Computed values

[r2SCAN+rVV10] Ba₃Ga₂N₄ in Pnna, no. 52: volume per atom = 17.9 A^3/atom; vs expt.: volume 18.23 Å³/atom (diffraction)
[DFT (r2SCAN)] Bi₂ZnO₄ (100) in P4/ncc, no. 130: specific surface energy = 0.45 J m⁻²
[DFT (r2SCAN)] InAlP₂ in Pmn2₁, no. 31: modulus of rigidity = 42 GPa, Young modulus = 107 GPa
[r2SCAN+rVV10] SnGe₉ (001) in I-4m2, no. 119: specific surface energy = 1.05 J m⁻²
[r2SCAN+rVV10] Ti₁₃W₂O₃₂ in C2, no. 5: K_0 = 140 GPa
[DFT (r2SCAN)] CdZnTe₂ (100) in I-42d, no. 122: specific surface energy = 0.39 J m⁻²
[HSE06+D3] WBS₄ in P1, no. 1: ΔE_f = -0.64 eV per atom
[DFT (r2SCAN)] ThPtSi in I41md: ΔE_f = -1.26 eV per atom
[DFT (r2SCAN)] Li₁₃Zn₁₁N₁₂ in Pmm2, no. 25, V_N⁰ center: vacancy-induced change in total magnetic moment = 0.00 μB
[r2SCAN+rVV10] K₃SrTeBr₃ in P4/mmm, no. 123: magnetic moment per atom = 0.00 μB per atom
[DFT (PBEsol)] VSi₂ in Cmcm, no. 63: modulus of rigidity = 87 GPa, Young modulus = 222 GPa; vs expt.: VSi2 (P6222): shear modulus 147.9 GPa (single crystal, Hill average of measured single-crystal elastic constants), Young's modulus 331 GPa
[DFT (r2SCAN)] Sc₆B₈NF in P3m1, no. 156: modulus of rigidity = 142 GPa, Young modulus = 335 GPa
[r2SCAN+rVV10] Ag12Ti5SnS18 in P21: volume per atom = 18.9 A^3/atom
[DFT (r2SCAN)] Tl2InCr2NbSe8 in C2/m: largest local moment = 2.93 μB, magnetization = 0.00 T, energy gain of the FM state over the most stable alternative spin configuration = -14.1 meV per magnetic atom
[DFT (r2SCAN)] CsV3O6 in P21/m: calculated electronic band gap = 0.07 eV
[DFT (r2SCAN)] Ca₃WO₆ in R-3, no. 148: ΔE_f = -3.08 eV per atom; vs expt.: Ca3WO6 (P21/c): formation enthalpy -2930 kJ/mol, or -3.04 eV/atom (298 K, thermochemical tables)
[r2SCAN+rVV10] In₄TeSe₅ in Imma, no. 74: calculated density = 5.87 g/cm3, E_hull (compound itself excluded from the hull) = 8 meV atom⁻¹, cohesive energy E_c = 3.28 eV per atom
[r2SCAN+U] Sc₁₁V₄O₂₅ in P1, no. 1: modulus of rigidity = 82 GPa, Young modulus = 215 GPa
[DFT (r2SCAN)] ZrSn₂ (111) in Cmcm, no. 63: work function φ = 4.27 eV
[r2SCAN+U] FeNbO₄ in Pmma, no. 51: calculated density = 4.71 g/cm3, E_hull (compound itself excluded from the hull) = 86 meV atom⁻¹
[DFT (r2SCAN)] Ba2PtCu2 in Immm: calculated density = 8.13 g/cm3, E_hull (compound itself excluded from the hull) = 106 meV atom⁻¹, cohesive energy E_c = 3.84 eV per atom, total DOS at the Fermi energy = 0.54 per eV per atom
[HSEsol] K₅LiPb₃I₁₂ in P2/m, no. 10: ΔE_f = -1.19 eV per atom
[the study of a defect (r2SCAN+rVV10, against HSE06's band edges)] Cs4Te3Se in Pbam, interstitial H: formation energy of interstitial H⁺ with the Fermi level at the valence band maximum = 0.95 eV, defect formation enthalpy at mid-gap E_F under the growth conditions most favourable to the defect = 0.59 eV
[DFT (r2SCAN)] Mg6Zr2C in R-3m, (0001) surface: work function φ = 3.90 eV
[r2SCAN+rVV10] Ac₂O₃ in Pnma, no. 62: ΔE_f = -3.56 eV per atom
[DFT (r2SCAN)] TiIr₄Ga₃ in Im-3m, no. 229: volume per atom = 14.1 A^3/atom
[r2SCAN+rVV10] Cu2HfI6 in P21/c, (110) surface: specific surface energy = 0.16 J m⁻²
[DFT (r2SCAN)] YBiSc₂S₆ in R3, no. 146: modulus of rigidity = 31 GPa, Young modulus = 81 GPa
[the study of a defect (r2SCAN, against HSE06's band edges)] La₅Y₃O₁₂ in I2₁3, no. 199, V_O center: O vacancy formation energy under O-poor conditions with the Fermi level at mid-gap = -1.52 eV
[DFT (r2SCAN)] Ni₂Pd₄Pt₃ (107) in I4/mmm, no. 139: work function φ = 5.07 eV
[r2SCAN+rVV10] Cs8H3O in R-3m: ΔE_f = -0.44 eV per atom
[DFT (r2SCAN)] Be₂AsN₃ in Cmc2₁, no. 36: modulus of rigidity = 165 GPa, Young modulus = 390 GPa